Calculated properties

Within HISS+SOC, CsSiSe₃ (space group P1̄, #2) is found to have a calculated smallest valence-to-conduction band gap at the same k-point of 2.981 eV.
Within HISS+SOC, the magnesium cadmium mercury telluride MgCd₂HgTe₄ (space group P3m1, #156) is found to have a calculated band gap of 1.2 eV.
PtPd₂ intermetallic (space group Cmcm, #63) (at the lattice parameters of PtNi₂) was studied in PBEsol+DMFT, where its max. long-lived d moment (PM state) equals 0.067 μB, its max. instantaneous d moment equals 0.750 μB and its quasiparticle mass renormalisation equals 1.065.
Ti₄Co₃Cu intermetallic (space group Pmmm, #47) (strained +4.5% in shear between [100] and [010]) was studied in PBEsol, where its calculated band gap equals 0.0 eV.
the magnesium indium gallium oxide MgInGaO₄ (space group R3m, #160) (under biaxial strain of -3% in the (0001) plane) was studied in SevenNet-l3i5 (machine-learned potential), where its energy difference ΔE with respect to the unstrained lattice equals 17.47 meV per atom and its average of the two in-plane principal stresses (tension taken as positive) equals -8.139 GPa.
Within PET-MAD-S 1.6 (machine-learned potential), the cesium sodium tin chloride CsNaSn₂Cl₆ (space group R3, #146) is found to have a bulk modulus B_0 of 9 GPa.
Within PET-OMat-S (machine-learned potential), Sn₂Ge₇Si₃ (space group P3m1, #156) (strained +1.5% in shear between [11̄00] and [112̄0]) (remark: without LO-TO splitting) is found to have a highest optical phonon frequency at Γ of 428 cm⁻¹.
Within r2SCAN, LaYSbSe (space group P2/m, #10) is found to have a volume per atom of 30 Å3/atom.
the scandium hafnium nitride Sc₂HfN (space group Immm, #71) was studied in PBEsol, where its frequency of the lowest Γ-point optical mode (negative values denote imaginary frequencies) equals 159.2 cm⁻¹.
the lanthanum iron silicide LaFe₂Si (space group R3̄m, #166) was studied in r2SCAN (remark: without LO-TO splitting), where its highest optical phonon frequency at Γ equals 398 cm⁻¹.
Within HSE06, Sn₃Ge₃C₄ (space group R3m, #160) is found to have a volume per atom of 17 Å3/atom.
KAlS2 (space group R-3m) was studied in r2SCAN, where its enthalpy of formation equals -1.4 eV per atom.
Within HSE06, Ba3Sc2ZrS9 (space group P-3m1) is found to have a calculated band gap of 0.0 eV.
SnVS4 (space group P2/m) was studied in rVV10, where its total magnetic moment per atom equals 0.1 Bohr magnetons per atom.
Mg₂CdHgS₂Se₂ (space group Pmm2, #25) was studied in PBEsol, where its frequency of the lowest Γ-point optical mode (negative values denote imaginary frequencies) equals 30.19 cm⁻¹.
Li2ZnSi (space group F-43m) was studied in SCAN, where its calculated band gap equals 0.3 eV.
the lutetium gadolinium oxide LuGdO₄ (space group Cm, #8) was studied in PBEsol (remark: doubtful), where its electron effective mass m* equals 4.03 mₑ.
Within HSE06, Pb₃Sn₂S₃Se₂ (space group R3m, #160) (external pressure of 0.5 GPa) (remark: doubtful: the cells may differ in a second way, such as a distortion that only some of them made, so their differences needn't come from the stated change) is found to have a calculated band gap of 0.3 eV.
Within LDA, BaSiF₆ (space group R3̄m, #166) (+1% [0001] uniaxial strain) is found to have a volume per atom of 12 Å3/atom. Experiment gives unstrained BaSiF6 (R-3m) a volume of 13.08 Å³/atom (diffraction).
Within PBEsol, Ca₂Br₃F (space group Pn3̄m, #224) is found to have an electron effective mass m* of 0.61 mₑ.
Pb2HgS2Se (space group P-3m1) was studied in optB88-vdW, where its calculated smallest valence-to-conduction band gap at the same k-point equals 0.715 eV.
Within PET-MAD-S 1.6 (machine-learned potential), IrPd₇ intermetallic (space group Fm3̄m, #225) is found to have an enthalpy of formation of 0.1 eV per atom.
Within PBEsol, cubic antiperovskite Mg₃NSb is found to have a mean phonon thermal conductivity κ_ph at a temperature of 300 K of 8.350 W/(m K) and a direction-averaged lattice contribution to the thermal conductivity at 300 K with every element isotopically pure of 8.569 W/(m K).
Within MS1, the cadmium zinc oxide CdZn₃O₄ (space group P4̄m2, #115) is found to have an enthalpy of formation of -1.3 eV per atom.
Within SG4, Sb₄GaNAs₄ (space group I4̄, #82) is found to have a volume per atom of 23 Å3/atom.
Nb₅Mo₃ intermetallic (space group P4/mmm, #123) (under biaxial strain of -1% in the (100) plane) was studied in r2SCAN, where its volume per atom equals 17 Å3/atom.
SnPbSi₂S₆ (space group P312, #149) was studied in HSE06, where its calculated band gap equals 1.1 eV.
Within r2SCAN+rVV10, BaIr2Sn2 (space group I4/mmm) is found to have a density of states within about 0.2 eV of the Fermi energy of 0.295 states/eV per atom.
Within r2SCAN, Sr₂GeO₄ (space group Ama2, #40) (under biaxial strain of -3% in the (010) plane) is found to have a maximum first-shell bond length around oxygen of 1.765 Å and a lattice strain perpendicular to the (010) planes of 4.750 %.
Sr₆SnGeO₂ (space group Fm3̄m, #225) was studied in HSE06 (remark: doubtful: the cell and its end members may not have kept one structure), where its ΔH_mix relative to Sr₃SnO (Pm3̄m) and Sr₃GeO (Pm3̄m) equals 3.528 meV per atom.
the indium gallium antimonide InGa₂Sb₃ (space group I4̄m2, #119) (external pressure of 1 GPa) was studied in optB88-vdW, where its calculated band gap equals 0.0 eV.
Within HSE06, the yttrium gallium nitride Y₄GaN₅ (space group Immm, #71) is found to have an enthalpy of formation of -1.4 eV per atom.